At the rev-vdW-DF2 level, zincblende CdTe (F-43m) (remark: without LO-TO splitting) shows a maximum zone-center phonon frequency (no LO-TO splitting) of 136 cm-1. When CdTe (F-43m) is measured, the highest zone-centre phonon is 141 cm⁻¹ (Raman scattering). At the revTPSS level, wolframite-type WMgO4 (P2/c) (remark: without LO-TO splitting) shows a maximum zone-center phonon frequency (no LO-TO splitting) of 903 cm-1. Experiment gives it a highest zone-centre phonon of 916.8 cm⁻¹ (wolframite, single crystal, Raman scattering). At the MS2 level, HgTe (F-43m) shows a shear modulus (isotropic average) of 14.3 GPa, an isotropic modulus of elasticity E of 38.6 GPa, an orientation-averaged Poisson's ratio of 0.349, an elastic modulus C11 of 53.3 GPa, an elastic modulus C12 of 37.2 GPa and an elastic modulus C13 of 37.2 GPa. Experiment gives HgTe (F-43m) a shear modulus of 14.7 GPa, a Young's modulus of 39.4 GPa (290 K, Hill average from single-crystal stiffnesses), a Poisson's ratio of 0.344 (isotropic average of measured elastic constants), a C11 of 54.1 GPa (300 K) and a C12 of 35.8 GPa (zincblende, 300 K). According to vdW-DF2, Ca4GdO10B3 (Cm) has an E_form of -3.3 eV per atom.